Simulation summary

When GaBiCl6 [P312] is calculated with mTASK, the calculated E_g is 4.8 eV.

When BeCdO₂ [I4̄2d, no. 122] is calculated with SOGGA, the calculated E_g is 1.4 eV.

When SrPbSSe [R3m, no. 160] (on the lattice of BaPbSSe) is calculated with DFT (PBEsol), the calculated E_g is 1.5 eV.

We ran HSE06 hybrid DFT on SnGe₃C₂ [P3m1, no. 156] (+1.6% biaxial strain in the (0001) plane) and found that its calculated E_g is 0.0 eV.

When AgIn₂AsS₂ [I4̄m2, no. 119] (at 1 GPa) is calculated with PBE0, the calculated E_g is 1.5 eV.

We ran DFT (PBEsol) on Sr₄Sc₄In₃Ga [I4mm, no. 107] (-2% uniaxial strain along [110]) and found that its calculated E_g is 0.0 eV.

When SiC [P3m1] (+3% biaxial strain in the (11-20) plane) is calculated with QSGW, the calculated E_g is 2.7 eV. When unstrained SiC (phase not stated) is measured, the band gap is 2.9 eV.

When Na₂PbCdCl₆ [R3, no. 146] is calculated with PBEsol+D3(BJ), the calculated E_g is 3.3 eV.

We ran EV93 on La₂Ag₂O₅ [C2/m, no. 12] (at 2 GPa) and found that its calculated E_g is 0.0 eV.

When wolframite-type InTaO₄ (+0.5% uniaxial strain along [010]) is calculated with DFT (PBEsol), the calculated E_g is 3.6 eV.

When La2Rh4ZnIn5 [Cmmm] is calculated with HSEsol, the calculated E_g is 0.0 eV.

We ran HSE03 on MgHfAg₄ [Cmmm, no. 65] and found that its calculated E_g is 0.0 eV.

We ran r2SCAN meta-GGA on Ba2Lu2O5 [P4/mmm] (-1.5% biaxial strain in the (001) plane) and found that its calculated E_g is 2.3 eV.

We ran HSE06 hybrid DFT on Ca₂LiO₂Br [R3̄m, no. 166] and found that its calculated E_g is 4.6 eV.

When CsRbS₂ [Imm2, no. 44] is calculated with M05-2X, the calculated E_g is 4.9 eV.

We ran HSE06 hybrid DFT on BaCuZnSn [R3m] and found that its calculated E_g is 0.0 eV.

We ran r2SCAN meta-GGA on GaAl2As3 [I-4m2] (at 2 GPa) and found that its calculated E_g is 1.7 eV.

When MgV₂S₆ [C2/m, no. 12] (+3% biaxial strain in the (001) plane) is calculated with HSE06 hybrid DFT, the calculated E_g is 1.4 eV.

We ran r²SCAN+SOC on CdCuOS [P4/nmm, no. 129] (-0.75% biaxial strain in the (100) plane) and found that its calculated E_g is 0.0 eV.

When Mg2ZnC3N6 [C2/m] (at 16 GPa) is calculated with DFT (PBEsol), the calculated E_g is 3.2 eV.

When Nb₃Ru [Fm3̄m, no. 225] (at 15 GPa) is calculated with DFT (PBEsol), the calculated E_g is 0.0 eV.

When In₂GaAs₂Bi [Cm, no. 8] (on the lattice of In2GaAs2Sb) is calculated with HSE06 hybrid DFT, the calculated E_g is 0.0 eV.

We ran PBEsol+DMFT on PtNiGeSi [Pmm2, no. 25] (at 7.5 GPa) and found that its calculated E_g is 0.0 eV.

When Cd3HgS4 [R3m] is calculated with r2SCAN meta-GGA, the calculated E_g is 0.9 eV.

When Sc₅Co₄Cu [P4/mmm, no. 123] is calculated with HSE06 hybrid DFT, the calculated E_g is 0.0 eV.

When K₂CdPbO₄ [P2/m, no. 10] is calculated with mBJ, the calculated E_g is 2.4 eV.

When Ca₃Tl₃SeS₂Cl₃ [Cm, no. 8] is calculated with DSH, the calculated E_g is 4.0 eV.

We ran DD-RSH-CAM on CsK₂RbAu₂P₂ [Pm, no. 6] (-2% biaxial strain in the (001) plane) and found that its calculated E_g is 1.9 eV.

We ran MS-PBEl on Ti₄RuPd [P4/mmm, no. 123] (-1% biaxial strain in the (001) plane) and found that its calculated E_g is 0.0 eV.

We ran HSE03+SOC on Ca₂HfZrSbP₃ [Pm, no. 6] (-0.5% biaxial strain in the (001) plane) and found that its calculated E_g is 0.0 eV.

When Au [Fm-3m] (+0.75% uniaxial strain along [111]) is calculated with HSE06 hybrid DFT, the calculated E_g is 0.0 eV. In the lab, unstrained Au (Fm-3m) shows a band gap of 0 eV (a metal, no gap).

When KPN₂ [Fd3̄m, no. 227] (on the lattice of RbPN2) is calculated with DFT (PBEsol), the calculated E_g is 2.2 eV.